First-principles data

NaNbTe₂ [P6₃/mmc, #194] by r2SCAN+rVV10 => cell volume per atom 25 A^3/atom
WMoSe2S2 [Pmma] by HSE06+D3 => cell volume per atom 18 A^3/atom
Sr₂AgO₃ [Cmcm, #63] by r2SCAN+rVV10 => cell volume per atom 15 A^3/atom
IBr [Cmcm], no spin by HSE06+D3 => cell volume per atom 36 A^3/atom
Mg₃Ga₉O₁₆ [P4̄m2, #115] by r2SCAN => cell volume per atom 10 A^3/atom
PtGeO₄ [P2/m, #10] by r2SCAN => cell volume per atom 10 A^3/atom
CdSnTe₂ [I4̄2d, #122] by r2SCAN+rVV10 => cell volume per atom 34 A^3/atom
Dy₃PbB [Pm3̄m, #221] by r2SCAN => cell volume per atom 25 A^3/atom
beryllium diphosphide [P4₁2₁2, #92] by HSE06 => cell volume per atom 16 A^3/atom
In2Ge2O7 [Fd-3m] by HSE06 => cell volume per atom 10 A^3/atom; vs experimental value: In2Ge2O7 (C2/m): volume 12.54 Å³/atom (diffraction)
Ca5In2Sb2P4 [Pbam] by r2SCAN => cell volume per atom 26 A^3/atom
TaAs₂S₂ [R3̄m, #166] by r2SCAN+rVV10 => cell volume per atom 22 A^3/atom
RuSi₂Se₂ [P2₁/c, #14] by r2SCAN+rVV10 => cell volume per atom 18 A^3/atom
tungstenite (tungsten disulfide) [P6₃/mmc, #194] by rev-vdW-DF2 => cell volume per atom 18 A^3/atom; vs experimental value: volume 17.68 Å³/atom (diffraction)
YTc₄Si₂ [Cmmm, #65] by r2SCAN+rVV10 => cell volume per atom 16 A^3/atom
Cu₁₃Al₂SnS₁₆ [I4̄2m, #121] by r2SCAN => cell volume per atom 18 A^3/atom
CaCu₂Si₂ [I4/mmm, #139] by r2SCAN => cell volume per atom 16 A^3/atom; vs experimental value: volume 16.32 Å³/atom (diffraction)
Y₆Al₂N [Fm3̄m, #225] by r2SCAN => cell volume per atom 25 A^3/atom
CuNb₃O₈ [Ibam, #72] by r2SCAN => cell volume per atom 11 A^3/atom; vs experimental value: CuNb3O8 (P21/c): volume 11.67 Å³/atom (diffraction)
Y3Ga3Al2O12 [Ia-3d] by r2SCAN => cell volume per atom 11 A^3/atom
Ti₂W [P3̄m1, #164] by r2SCAN+rVV10 => cell volume per atom 16 A^3/atom
NdSbTe₄ [P4/nmm, #129] by optB86b-vdW => cell volume per atom 31 A^3/atom
Ti₅Sn₂H₈ [P4/mmm, #123] by r2SCAN => cell volume per atom 10 A^3/atom
Ni₄B₉N₉Br₈ [P3m1, #156] by r2SCAN+rVV10 => cell volume per atom 15 A^3/atom